Computed values

With DFT-HSE06, we obtain for Li₂MgBr₄ (Cmmm, orthorhombic) (ε_[010] = +1.6%, uniaxial) a computed band gap of 5.83 eV.

Calculations on ZrAg₂Ga (Fm3̄m, cubic) with DFT (LDA) yield a computed band gap of 0.00 eV.

With RS-DDH, we obtain for C₆H₇N₃O₃ (P2₁/c, monoclinic) (under biaxial strain of +1.6% in the (001) plane, other dimensions fixed) a computed band gap of 5.89 eV.

With DFT-HSE06, we obtain for Al₄SnSb₂Se (I4̄2m, tetragonal) (at the lattice parameters of Ga₄SnSb₂Se) a computed band gap of 1.51 eV.

Calculations on Rb₂Sc₂Bi₂Te (I4/mmm, tetragonal) with DFT-HSE06 yield a computed band gap of 0.00 eV.

Calculations on Sc₃BiO₇ (Cmcm, orthorhombic) with DFT-HSE06 yield a computed band gap of 3.01 eV.

Calculations on Sb₂Al₅P₄As₃ (R3m, rhombohedral) with DFT-PBEsol yield a computed band gap of 0.00 eV.

Calculations on In₃Te₄ (R3̄m, rhombohedral) (ε_[11̄00] = +1.6%, uniaxial) with HSE06+D3(BJ) yield a computed band gap of 0.00 eV.

With PBEsol+D3(BJ), we obtain for CdSiN2 (I-42d) (+2.4% biaxial strain in the (001) plane) a computed band gap of 1.78 eV.

Calculations on Cs4NiPtSe4 (Cm) with HSEsol yield a computed band gap of 2.01 eV.

With OFR2, we obtain for Te₂SbAsCl₂ (Cm, monoclinic) (at the lattice parameters of Te₂BiAsCl₂) a computed band gap of 0.73 eV.

Calculations on C₁₀H₁₂As₂ (P1̄, triclinic) with B1WC yield a computed band gap of 3.76 eV.

With DSH, we obtain for Na₂MgSiS₄ (I4̄2m, tetragonal) (at the lattice parameters of Na₂MgGeS₄) a computed band gap of 4.88 eV.

With HSE03, we obtain for KLuS2 (P63/mmc) a computed band gap of 3.17 eV. Experiment gives KLuS2 (R-3m) an optical gap of 4.03 eV (at room temperature, by photoluminescence excitation, on Eu-doped single-crystalline platelets).

With r2SCAN+D3(BJ), we obtain for PN₉ (R3̄, rhombohedral) a computed band gap of 3.34 eV.

Calculations on Ta2Nb2SiC2 (R3m) (+2.4% biaxial strain in the (0001) plane) with MS2 yield a computed band gap of 0.00 eV.